Simulation summary

| formula | space group | case | method | remark | result | experiment |
|---|---|---|---|---|---|---|
| BaPt4In4 | P4_2/nmc | - | r2SCAN | - | net magnetic moment 0.00 μB per atom | - |
| olivine-type Mg2SiS4 | - | - | r2SCAN+U, scaled to measurement | - | energy of Mn²⁺'s emission from r2SCAN+U 1.80 eV | - |
| Pd5InSi | P4/mmm | - | r2SCAN | - | bulk modulus 168 GPa | - |
| ScAl3 | R-3m | - | r2SCAN | - | spin polarisation of the current, negative for the minority spin 0.00 %; lowest plasma frequency of any direction 3.77 eV; highest plasma frequency of any direction 4.32 eV; resistivity times mean free path 19.2 10⁻¹⁶ Ω m²; resistivity times mean free path, along the best axis 17.8 10⁻¹⁶ Ω m²; resistivity times mean free path, along the worst axis 22.6 10⁻¹⁶ Ω m² | - |
| LaAg(CO3)2 | Pmc21 | - | PBEsol ΔSCF, scaled to measurement | in a strongly distorted host | estimated energy of Ce³⁺'s lowest 4f-5d absorption 3.70 eV | - |
| Hf2CN | R-3m | interstitial H | r2SCAN | - | binding energy of one added H atom -1.59 eV; volume that one added H atom takes up 2.9 Å³; change of the cell's net moment with one H atom added 0.00 μB | - |
| KBS2 | R-3c | - | r2SCAN | - | volume 24.9 Å³ per atom | volume = 24.41 Å³/atom (diffraction) |
| O3-NaScO2 | - | - | r2SCAN+rVV10 | - | density 3.60 g/cm³; energy above competing phases -199 meV/atom; cohesive energy 5.92 eV/atom | - |
| OsSbS | P2_1/c | - | HSE06 with spin-orbit coupling where it matters, at 300 K | - | density-of-states mass of the holes in HSE06 2.20 mₑ | - |
| Ba6ZrO8 | Fm-3m | (100)-oriented surface | r2SCAN+rVV10 | from the mean of two faces 0.6 eV apart | semilocal electron affinity 0.87 eV; semilocal ionisation energy 3.75 eV | - |
| ZrFe3 | R-3m | - | r2SCAN | - | largest atomic moment 2.63 μB; magnetisation 1.22 T; size of the spin polarisation at Fermi level 15 %; lead of parallel spins over the best other order 79 meV per magnetic atom | - |
| MgCd2Te3 | Cc | (33-1)-oriented surface | r2SCAN+rVV10 | - | surface energy 0.41 J/m² | - |
| AlGeTe | R-3m | scheme: MBD-FI, parts: layers | HSE06+TS (on r2SCAN+rVV10's structures) | - | exfoliation energy in HSE06+TS 19.0 meV/Å² | - |
| AgZn3GaS5 | C222_1 | - | r2SCAN | - | shear modulus 29 GPa; Young's modulus 77 GPa | - |
| YBiTe3 | P21/m | - | DD-RSH-CAM with spin-orbit coupling | - | calculated excess of the least direct gap over the band gap by DD-RSH-CAM 0.25 eV | - |
| K2SrNb2O7 | I4/mmm | - | r2SCAN+rVV10 | - | volume 14.2 Å³ per atom | - |